Simulation summary

1. (501) tetragonal Na surface (P42/mnm, No. 136): r2SCAN work function 2.7 eV [experimental value: Na (bcc, Im-3m): work function 2.75 eV]
2. (001) tetragonal HfTiTe surface (P4/nmm, No. 129): optB86b-vdW work function 4.1 eV
3. (231) tetragonal Ni4Rh surface (I4/m, No. 87): r2SCAN work function 4.6 eV
4. (0001) rhombohedral LaPdPt2 surface (R-3m, No. 166): PBEsol work function 3.0 eV
5. (001) tetragonal ScHfSn surface (P4/nmm, No. 129): r2SCAN work function 3.5 eV
6. MnRhGe (Ima2), (110) surface: r2SCAN work function 4.3 eV
7. (11-24) hexagonal YHfB4 surface (P6/mmm, No. 191): r2SCAN work function 3.4 eV
8. (01-12) trigonal Sc2HfN3 surface (P-3m1, No. 164): r2SCAN work function 2.0 eV
9. (01-11) trigonal Fe7Co2 surface (P-3m1, No. 164): r2SCAN work function 3.9 eV
10. (0001) trigonal AuBe7Si surface (P-3m1, No. 164): r2SCAN work function 4.4 eV
11. (111) cubic Zr6Al2N surface (Fm-3m, No. 225): r2SCAN work function 4.0 eV
12. (201) monoclinic WNiB surface (C2/m, No. 12), treated as non-magnetic: r2SCAN work function 5.1 eV
13. ZrNi4Cd (F-43m), (110) surface, no spin: r2SCAN work function 4.2 eV
14. (111) tetragonal Cu6InGe surface (P4/mmm, No. 123): r2SCAN work function 4.6 eV
15. (110) cubic Ru2ZrAl surface (Fm-3m, No. 225): r2SCAN work function 4.4 eV
16. (001) tetragonal In surface (I4/mmm, No. 139): r2SCAN work function 4.0 eV [experimental value: In (tetragonal, I4/mmm): work function 4.12 eV]
17. (211) cubic Sc2AgGa surface (Fm-3m, No. 225): r2SCAN work function 3.6 eV
18. (10-17) rhombohedral MnFe6Co surface (R-3m, No. 166): r2SCAN work function 3.9 eV
19. Sc3Sb2Se (Immm), (010) surface: r2SCAN work function 3.5 eV
20. (0001) trigonal BaZr5P6 surface (P-3m1, No. 164): r2SCAN work function 2.1 eV
21. SrRhGe3 (Cmmm), (111) surface: r2SCAN work function 3.7 eV
22. (105) low-temperature LaIr2Si2 surface: r2SCAN work function 3.5 eV
23. 1T-VSe2 (P-3m1), (001) surface: r²SCAN+rVV10 work function 5.4 eV [experimental value: VSe2 (P-3m1): work function 5 eV (film, 1 layer, 300 K, synchrotron photoemission)]
24. (001) tetragonal ZrTe surface (P4/nmm, No. 129): r2SCAN work function 3.7 eV
25. (101) orthorhombic Ni3Ru2Al6 surface (Immm, No. 71), treated as non-magnetic: LDA work function 4.5 eV
26. (10-17) rhombohedral Ti3Ga2N2 surface (R-3m, No. 166): r2SCAN work function 3.5 eV
27. (0001) trigonal Co2CuTe surface (P-3m1, No. 164): r2SCAN work function 4.5 eV
28. (01-15) rhombohedral Ga2Hf5N3 surface (R-3m, No. 166): r2SCAN work function 3.6 eV
29. (001) monoclinic Ti2GaAl4Ge surface (C2/m, No. 12): r2SCAN work function 4.4 eV
30. (110) tetragonal ZrAl2Ge surface (I4/mmm, No. 139): r2SCAN work function 4.1 eV
31. (001) tetragonal Ni5AlP surface (P4/mmm, No. 123), treated as non-magnetic: r2SCAN work function 5.3 eV
32. (0001) rhombohedral Ca3Pb3Bi6Te16 surface (R-3m, No. 166): r²SCAN+rVV10 work function 5.6 eV